Simulation summary

With revTPSS, we obtain for FeCo6 [R-3] a volume of 10.6 Å³ per atom. Calculations on a (11-2)-oriented triclinic Ti3ZrCa4Si4O20 surface [P-1] with DFT (r2SCAN) yield a surface energy of 0.80 J/m². With DFT (r2SCAN), we obtain for monoclinic Zr5O2N [C2/c] an elongation of the equilibrium shape of 1.11, a flatness of the equilibrium shape of 1.01, a share of the equilibrium shape on its main form of face of 22.8 %, a mean surface energy of the equilibrium shape of 1.81 J/m², a formation energy of a 5 nm particle of -1.723 eV per atom and a sphericity of the equilibrium shape of 0.95. With DFT (r2SCAN), we obtain for the (320) surface of orthorhombic ZnGeN2 [Pna21] (remark: may be polar) a surface energy of 1.99 J/m². Calculations on monoclinic Ba2LaC3O9F [P2_1/m] with DFT (r2SCAN) yield a volume of 13.7 Å³ per atom. As measured, it has a volume of 13.68 Å³/atom (diffraction). With DFT (r2SCAN), we obtain for a (001)-oriented monoclinic Tl3BSe3 surface [P2_1/m] a surface energy of 0.12 J/m². Calculations on a (100)-oriented monoclinic FeTbSi2 surface [P2_1/m] with DFT (r2SCAN) yield a surface energy of 1.54 J/m². Calculations on DyWB4 [Pbam] with r2SCAN+rVV10 yield an elongation of the equilibrium shape of 1.045, a flatness of the equilibrium shape of 1.03, a share of the equilibrium shape on its main form of face of 37 %, a mean surface energy of the equilibrium shape of 2.91 J/m², a formation energy of a 5 nm particle of -0.425 eV per atom and a sphericity of the equilibrium shape of 0.93. With DFT (r2SCAN), we obtain for tetragonal Ag9Mg2Ba [I4_1/amd] a bulk modulus of 67 GPa. With r2SCAN+rVV10, we obtain for tetragonal AuLa4Cl3 [I4/mmm] a volume of 26.5 Å³ per atom. Calculations on a (100)-oriented monoclinic Zr2Hf2O surface [C2/m] with DFT (r2SCAN) yield a work function of 4.08 eV. With HSE06+D3, we obtain for HoBr2F [P63/mmc] a formation energy of -2.85 eV per atom. Calculations on orthorhombic perovskite calcium titanium trioxide with derived from HSE06, and from the study of doping limits (r2SCAN, against HSE06's band edges) yield a span between the two doping limits of 3.63 eV. Calculations on a (001)-oriented tetragonal In3AgSb2Te2 surface [P-4m2] with HSE06, as a correction to r2SCAN+rVV10 yield an ionisation energy by HSE06 at the most stable face of 5.07 eV and an electron affinity by HSE06 of 4.45 eV. With r2SCAN+rVV10, we obtain for triclinic PtBi24As7S48 [P1] a volume of 25.6 Å³ per atom. Calculations on rock salt zirconium(IV) carbide [Fm-3m] with DFT (r2SCAN) yield an elongation of the equilibrium shape of 1, a flatness of the equilibrium shape of 1, a share of the equilibrium shape on its main form of face of 100 %, a mean surface energy of the equilibrium shape of 1.713 J/m², a formation energy of a 5 nm particle of -0.794 eV per atom and a sphericity of the equilibrium shape of 0.81. In the lab, ZrC (Fm-3m) shows a mean surface energy of 0.9 J/m². Calculations on a (110)-oriented tetragonal In2TeSe4 surface [I4/m] with DFT (r2SCAN) yield a surface energy of 0.23 J/m². Calculations on Ta6Nb5 [C2/m] with DFT (r2SCAN) yield a formation energy of 0.00 eV per atom. Calculations on orthorhombic GaAg3Mg2 [Cmmm] with DFT (r2SCAN) yield a shear modulus of 24 GPa and a Young's modulus of 66 GPa. Calculations on the (0001) surface of Mo6Co7 [R-3m] with DFT (r2SCAN) yield a surface energy of 2.88 J/m². With hybrid DFT (HSE06), we obtain for orthorhombic GaTb3S2 [Immm] (remark: 4f levels left out) a calculated band gap of 0.00 eV. Calculations on trigonal CrScTeO6 [P-31c] with r2SCAN+U yield a density of 5.28 g/cm³ and an energy above competing phases of 21 meV/atom. Calculations on GdAl3 [P63/mmc] with DFT (r2SCAN) yield a shear modulus of 47 GPa and a Young's modulus of 116 GPa. With r2SCAN+U, we obtain for a (121)-oriented orthoferrite YFO surface a surface energy of 1.34 J/m². With r2SCAN+rVV10, we obtain for a (110)-oriented tetragonal Mg2GdCa surface [P4/mmm] a work function of 3.37 eV. Calculations on orthorhombic In32PtAs7P24 [Cmm2] with r2SCAN+rVV10 yield a bulk modulus of 67 GPa. Calculations on L21 SnMnCo2 with DFT (r2SCAN) yield a spin polarisation of the current, negative for the minority spin of 86 %, a lowest plasma frequency of any direction of 5.20 eV, a highest plasma frequency of any direction of 5.20 eV, a resistivity times mean free path of 11.8 10⁻¹⁶ Ω m², a resistivity times mean free path, along the best axis of 11.8 10⁻¹⁶ Ω m² and a resistivity times mean free path, along the worst axis of 11.8 10⁻¹⁶ Ω m². With hybrid DFT (HSE06), we obtain for orthorhombic AlGa2N3 [Cmc2_1] a calculated band gap of 4.02 eV. Experimentally, AlGa2N3 (alloy, P63mc) has a band gap of 4.09 eV (film, photoluminescence peak). With DFT (r2SCAN), we obtain for a V_Ag^{×} center in tetragonal silver gallium disulfide (Ag-rich conditions) a formation energy of 1.03 eV. Calculations on hexagonal Al9Fe2Ba [P6/mmm] with DFT (r2SCAN) yield a largest atomic moment of 1.19 μB, a magnetisation of 0.00 T, a size of the spin polarisation at Fermi level of 0.00 % and a lead of parallel spins over the best other order of -29 meV per magnetic atom. With DFT (r2SCAN), we obtain for the (201) facet of orthorhombic beryllium aluminium oxide (BeAl2O4) [Pnma] a surface energy of 2.04 J/m². Calculations on Ta3Ga [P42/n] with DFT (r2SCAN) yield a net magnetic moment of 0.00 μB per atom.